Calculated properties

Compound & Symmetry & Case & Method & Remark & Result & observed \\
\hline
alpha-magnesium hydride & P42/mnm & - & GGA-PBEsol & - & isotropic shear modulus μ (Hill approximation) 32.61 GPa; aggregate Young's modulus Y (VRH) 80.83 GPa; C11 68.54 GPa; C12 41.27 GPa; C13 31.22 GPa & - \\
In2NP & P3m1 & - & PET-OMAD-S (machine-learned potential) & - & isotropic shear modulus μ (Hill approximation) 35.55 GPa; aggregate Young's modulus Y (VRH) 93.62 GPa; C11 133.7 GPa; C12 57.60 GPa; C13 53.53 GPa; C33 173.2 GPa & - \\
NaCl-type strontium selenide & - & at p = 2 GPa & GGA-PBEsol & - & isotropic shear modulus μ (Hill approximation) 31.86 GPa; aggregate Young's modulus Y (VRH) 79.95 GPa; C11 129.8 GPa; C12 16.62 GPa; C44 21.25 GPa & - \\
Tl2CdCl4 & I4/mmm & - & vdW-DF2 & - & isotropic shear modulus μ (Hill approximation) 5.68 GPa; aggregate Young's modulus Y (VRH) 15.72 GPa; C11 38.43 GPa; C12 10.08 GPa; C13 16.67 GPa & - \\
SnSi5 & I-4m2 & - & PET-MAD-S 1.6 (machine-learned potential) & - & isotropic shear modulus μ (Hill approximation) 45.49 GPa; aggregate Young's modulus Y (VRH) 114.0 GPa; C11 142.0 GPa; C12 33.44 GPa; C13 54.56 GPa; C33 123.4 GPa & - \\
KCl (potassium chloride) & - & at p = 8 GPa & PET-OMAD-S (machine-learned potential) & - & isotropic shear modulus μ (Hill approximation) 13.27 GPa; aggregate Young's modulus Y (VRH) 36.84 GPa; C11 132.9 GPa; C12 16.25 GPa; C44 1.43 GPa; VRH Poisson's ratio 0.389 & KCl (Fm-3m) at ambient pressure: Young's modulus 24 GPa (298 K, forged single crystal), Poisson's ratio 0.277 (isotropic average of measured elastic constants); KCl (NaCl structure, Fm-3m) at ambient pressure: C12 7 GPa (298 K, adiabatic); KCl (rock-salt, Fm-3m) at ambient pressure: C11 39.8 GPa (single crystal, 293 K); KCl (rocksalt, Fm-3m) at ambient pressure: C44 6.25 GPa; KCl (sylvite, Fm-3m) at ambient pressure: shear modulus 9.4 GPa (298 K, isotropic average) \\
Cu2AlInTe4 & I-4 & - & PET-OMAD-S (machine-learned potential) & - & isotropic shear modulus μ (Hill approximation) 20.42 GPa; aggregate Young's modulus Y (VRH) 54.15 GPa; highest Γ-point phonon frequency of the simulation cell 294.2 cm⁻¹; mixing energy relative to CuInTe2 and CuAlTe2 in the I-42d structure 2.026 meV/atom; VRH Poisson's ratio 0.326; isotropic aggregate VP 3.719 km/s & - \\
ordered Sr0.75Ca0.25Te & Pm-3m & - & PET-OMAD-S (machine-learned potential) & - & isotropic shear modulus μ (Hill approximation) 21.60 GPa; aggregate Young's modulus Y (VRH) 53.61 GPa; highest Γ-point phonon frequency of the simulation cell 137.2 cm⁻¹; mixing energy relative to SrTe and CaTe in the Fm-3m structure 13.14 meV/atom; VRH Poisson's ratio 0.241; isotropic aggregate VP 3.614 km/s & - \\
PdRh3 & Pm-3m & - & PET-OMAD-S (machine-learned potential) & - & isotropic shear modulus μ (Hill approximation) 131.5 GPa; aggregate Young's modulus Y (VRH) 338.9 GPa; highest Γ-point phonon frequency of the simulation cell 232.1 cm⁻¹; enthalpy of mixing ΔH_mix with respect to pure Fm-3m palladium and Fm-3m rhodium 94.56 meV/atom; VRH Poisson's ratio 0.289; isotropic aggregate VP 5.940 km/s & - \\
KAgBr2 & P4/mmm & - & GGA-PBEsol & - & isotropic shear modulus μ (Hill approximation) 9.98 GPa; aggregate Young's modulus Y (VRH) 26.76 GPa; highest Γ-point phonon frequency of the simulation cell 199.3 cm⁻¹; VRH Poisson's ratio 0.341; isotropic aggregate VP 3.014 km/s; transverse acoustic velocity vT in polycrystalline form 1.480 km/s & - \\
GaIn2As2Sb & I-4m2 & - & PET-OMat-S (machine-learned potential) & - & isotropic shear modulus μ (Hill approximation) 23.20 GPa; aggregate Young's modulus Y (VRH) 59.72 GPa; C11 80.40 GPa; C12 22.84 GPa; C13 36.86 GPa; C33 67.08 GPa & - \\
TaIrNiAl & P4mm & - & SevenNet-0 (machine-learned potential) & doubtful: it relaxed to a cell whose proportions differ from the given one's by over 8% & isotropic shear modulus μ (Hill approximation) 45.20 GPa; aggregate Young's modulus Y (VRH) 124.5 GPa; C11 197.1 GPa; C12 141.8 GPa; C13 152.6 GPa; C33 258.0 GPa & - \\
ordered In0.5Al0.5N & P3m1 & biaxial ε∥ = -3.6%, (10-10) plane & GGA-PBEsol & - & isotropic shear modulus μ (Hill approximation) 70.43 GPa; aggregate Young's modulus Y (VRH) 188.3 GPa; strain energy per atom 33.89 meV/atom; mean biaxial stress (tension positive) -11.82 GPa; VRH Poisson's ratio 0.337 & - \\
NaNbO2 & P63/mmc & - & GGA-PBEsol & - & isotropic shear modulus μ (Hill approximation) 108.4 GPa; aggregate Young's modulus Y (VRH) 265.1 GPa; C11 384.3 GPa; C12 112.9 GPa; C13 55.39 GPa & - \\
CaZn2As2 & P-3m1 & - & PET-OMAD-S (machine-learned potential) & - & isotropic shear modulus μ (Hill approximation) 35.38 GPa; aggregate Young's modulus Y (VRH) 89.27 GPa; C11 128.9 GPa; C12 37.97 GPa; C13 33.17 GPa; C33 100.1 GPa & - \\
ordered Ga0.5Al0.5N & R-3m & - & GGA-PBEsol & - & isotropic shear modulus μ (Hill approximation) 179.9 GPa; aggregate Young's modulus Y (VRH) 435.0 GPa; C11 547.3 GPa; C12 121.9 GPa; C13 77.51 GPa & - \\
YRu2Si2 & I4/mmm & - & PET-OMAD-S (machine-learned potential) & - & isotropic shear modulus μ (Hill approximation) 72.31 GPa; aggregate Young's modulus Y (VRH) 186.5 GPa; C11 258.6 GPa; C12 96.48 GPa; C13 107.2 GPa; C33 198.2 GPa & - \\
CsBr (cesium bromide) & Pm-3m & constrained to the CsCl lattice & PET-OMAD-S (machine-learned potential) & - & isotropic shear modulus μ (Hill approximation) 15.07 GPa; aggregate Young's modulus Y (VRH) 38.50 GPa; C11 44.65 GPa; C12 20.84 GPa; C44 17.65 GPa; VRH Poisson's ratio 0.277 & CsBr (Pm-3m): C11 34.4 GPa (at 4.2 K, on a single crystal), C12 10.3 GPa (at 4.2 K, on a single crystal); unstrained CsBr (CsCl structure, Pm-3m): Poisson's ratio 0.266 (polycrystal, 298 K, Voigt-Reuss-Hill average of single-crystal constants, from single-crystal elastic constants); unstrained CsBr (CsCl type, Pm-3m): shear modulus 8.9 GPa (single crystal, 286 K, Hill average of single-crystal constants, ultrasonic pulse); unstrained CsBr (cubic, Pm-3m): Young's modulus 23 GPa (293 K, polycrystalline average calculated from single-crystal elastic data) \\
B2 CaPd & - & - & DFT-LDA & - & isotropic shear modulus μ (Hill approximation) 20.69 GPa; aggregate Young's modulus Y (VRH) 56.60 GPa; C11 85.26 GPa; C12 64.45 GPa; C44 32.69 GPa; VRH Poisson's ratio 0.368 & - \\
YGaN2 & P3m1 & - & MACE-MPA-0 (machine-learned potential) & - & isotropic shear modulus μ (Hill approximation) 35.27 GPa; aggregate Young's modulus Y (VRH) 94.29 GPa; C11 136.8 GPa; C12 70.24 GPa; C13 78.00 GPa; C33 139.6 GPa & - \\
rock-salt CdTe & Fm-3m & - & PET-OMAD-S (machine-learned potential) & - & isotropic shear modulus μ (Hill approximation) 20.65 GPa; aggregate Young's modulus Y (VRH) 54.36 GPa; energy relative to zinc blende 116.4 meV/atom; VRH Poisson's ratio 0.316; isotropic aggregate VP 3.221 km/s; transverse acoustic velocity vT in polycrystalline form 1.670 km/s & CdTe (F-43m): shear modulus 14 GPa (polycrystal, 298 K), Poisson's ratio 0.4; CdTe (zincblende, F-43m): Young's modulus 37 GPa, longitudinal speed of sound 3.35 km/s, transverse speed of sound 1.7 km/s (300 K) \\
SrCu2Si2 & I4/mmm & - & PET-OMAD-S (machine-learned potential) & - & isotropic shear modulus μ (Hill approximation) 59.37 GPa; aggregate Young's modulus Y (VRH) 144.8 GPa; C11 169.9 GPa; C12 31.14 GPa; C13 52.42 GPa; C33 162.3 GPa & - \\
zinc-blende InP & F-43m & - & GGA-PBEsol & - & isotropic shear modulus μ (Hill approximation) 31.92 GPa; aggregate Young's modulus Y (VRH) 82.46 GPa; C11 93.02 GPa; C12 52.40 GPa; C44 43.23 GPa; VRH Poisson's ratio 0.292 & shear modulus 34 GPa, Young's modulus 89 GPa, C11 102.2 GPa (zinc blende, 300 K), C12 57.6 GPa (single crystal, 298 K), C44 46 GPa, Poisson's ratio 0.369 (zincblende, 300 K, stress and strain within {111} plane; derived from measured elastic constants, ultrasonic wave velocity) \\
SiTiN2 & R-3m & - & PET-MAD-S 1.6 (machine-learned potential) & - & isotropic shear modulus μ (Hill approximation) 214.0 GPa; aggregate Young's modulus Y (VRH) 502.9 GPa; C11 553.9 GPa; C12 173.8 GPa; C13 69.16 GPa; C33 592.5 GPa & - \\